formula	space group	system	functional	remark	result	experiment
MnPt3O8	R-3m	-	LDA (VWN)	-	magnetization M 0.25 μB per atom	-
Cu₄IrNi₃	I4/mmm, no. 139	at 15 GPa	PBEsol+DMFT	-	maximum long-time d-shell magnetic moment in the paramagnetic phase 0.265 μB; maximum equal-time d-shell moment 1.018 μB; quasiparticle mass enhancement 1.538	-
Ti4AsSb2Bi	P2/m	-	MACE-MPA-0 (machine-learned potential)	without LO-TO splitting	highest phonon wavenumber at q = 0 (without LO–TO splitting) 254 cm⁻¹	-
Co₄Ni₃Pd₂Pt	P4mm, no. 99	-	DFT-r2SCAN	-	B0 210 GPa	-
In₃Ta₅	Cmmm, no. 65	-	HSE12s	-	calculated band gap 0.00 eV	-
LaPtAsO	P4/nmm	-	RPA@r2SCAN	-	ΔHf -1.91 eV/atom	-
Co2Pt2NiAl5	Amm2	+1.2% uniaxial strain along [010]	DFT-r2SCAN	-	density of states N(E) averaged over approximately EF ± 0.2 eV 0.404 states/eV per atom; spin polarization near the Fermi level -13.63 %	-
Ge₃SSe₄Sn₂	R3m, no. 160	+2.4% biaxial strain in the (10-10) plane, other dimensions held	DFT-HSE06	-	calculated band gap 0.57 eV	-
InAl6P7	R3m	-	MACE-MPA-0 (machine-learned potential)	-	ΔHf -0.56 eV/atom	-
tetragonal palladium difluoride	-	started as rutile	DFT-PBEsol	-	ΔHf -1.02 eV/atom	formation enthalpy = -495 kJ/mol (at 298 K, by solution calorimetry)
Mg₂S₃Ta	P-3m1, no. 164	-	DFT-PBEsol	-	density of states N(E) averaged over approximately EF ± 0.2 eV 0.260 states/eV per atom; shear modulus (VRH average) 56.79 GPa; polycrystalline Young's modulus (Hill) 144.9 GPa; elastic tensor component C11 179.2 GPa; elastic tensor component C12 59.96 GPa; elastic tensor component C13 81.88 GPa	-
C₁₄H₈S₆	P2₁/c, no. 14	at 3 GPa	vdW-DF-cx	-	conduction-band effective mass 1.73 m₀	-
InSb₂Sn	P4/mmm, no. 123	-2% biaxial strain in the (001) plane	DFT-HSE06	doubtful	strain energy Es 12.32 meV/atom	-
Ge₂NiSi₂Ti₃	Pmm2, no. 25	-	MACE-MPA-0 (machine-learned potential)	-	ΔHf -0.40 eV/atom	-
rambergite (manganese monosulfide)	-	at 1.5 GPa	DFT-HSE06	not the ground state	max. atomic spin moment ms 4.504 μB	MnS (wurtzite, P63mc) at ambient pressure: ordered moment = 5 μB (for Mn)
C₄SiTa₂V	P3m1, no. 156	-	PBEsol+DMFT	-	maximum long-time d-shell magnetic moment in the paramagnetic phase 0.255 μB; maximum equal-time d-shell moment 1.734 μB; quasiparticle mass enhancement 1.113	-
arsenic(III) telluride (As₂Te₃)	Pnma, no. 62	-	r2SCANh	doubtful	calculated min. direct gap 0.845 eV	As2Te3 (monoclinic, C2/m): band gap = 1.0 eV (0 K)
AlIn₄P₂Sb₃	Imm2, no. 44	on the lattice of In4AlAs2Sb3	B1WC	-	calculated band gap 0.41 eV	-
Co₅Rh	P-62m, no. 189	-	DFT-PBEsol	-	density of states N(E) averaged over approximately EF ± 0.2 eV 1.012 states/eV per atom; spin polarization near the Fermi level -33.75 %; max. atomic spin moment ms 1.698 μB; magnetocrystalline anisotropy K per atom (K > 0 for an easy axis) 0.030 meV/atom; magnetocrystalline anisotropy energy density (positive for an easy axis) 0.431 MJ/m³; orbital moment m_orb of the most strongly magnetic element 0.077 μB	-
AsBiTl₂	I-42d, no. 122	-2.4% biaxial strain in the (110) plane	DFT-PBEsol	-	atomic volume 34.1 Å³ per atom	-
Co₂MnPdPt₂	P4mm, no. 99	-	DFT-HSE06	-	density of states N(E) averaged over approximately EF ± 0.2 eV 0.336 states/eV per atom; spin polarization near the Fermi level -34.96 %; max. atomic spin moment ms 3.867 μB	-
BiS₃Sb₃	R-3m, no. 166	+2% biaxial strain in the (0001) plane	rVV10	-	atomic volume 28.4 Å³ per atom	-
Au₃Cr	P6₃/mmc, no. 194	spins parallel	optB86b-vdW	-	atomic volume 16.9 Å³ per atom	-
rhombohedral indium zinc sulfide	-	-	TM	doubtful: it includes the strain energy of another functional's geometry	ΔHf -0.63 eV/atom	-
Al₇P₆Sb	Cm, no. 8	at 0.5 GPa	DFT-r2SCAN	-	atomic volume 21.5 Å³ per atom	-
InGa6N7	R3	-	DFT-HSE06	-	calculated min. direct gap 2.512 eV; hole conductivity effective mass (directional harmonic mean) 0.382 m₀	-
BaCeCo₂O₆	P4/mmm, no. 123	at 2 GPa	DFT-PBEsol	-	atomic volume 10.8 Å³ per atom	-
Cd₂FeRh₄Zn	P4/mmm, no. 123	on the lattice of FeRh4ZnIn2	HSE12	-	magnetization M 0.68 μB per atom	-
Bi₄Ir₄S₃Te	R3, no. 146	-	DFT-PBEsol	-	atomic volume 20.3 Å³ per atom	-
Al₃Co₄Ge	P4/mmm, no. 123	at 10 GPa	HSEsol	-	magnetization M 0.19 μB per atom	-
Pb₇S₂SeTe₄	R3m, no. 160	-	DFT-HSE06	-	calculated min. direct gap 0.947 eV	-
87R-carborundum	R3m, no. 160	-1.5% uniaxial strain along [1-100]	DFT-HSE06	-	a 3.042 Å; lattice constant c 218.9 Å; volumetric mass density 3.273 g/cm^3; average nearest-neighbor distance 1.867 Å; shortest Si–neighbor distance in the first coordination shell 1.866 Å; distance from Si to its farthest first-shell neighbor 1.889 Å	unstrained SiC (4H, P63mc): density = 3.21 g/cm³; unstrained SiC (84R, R3m): a = 3.08, c = 211.4 Å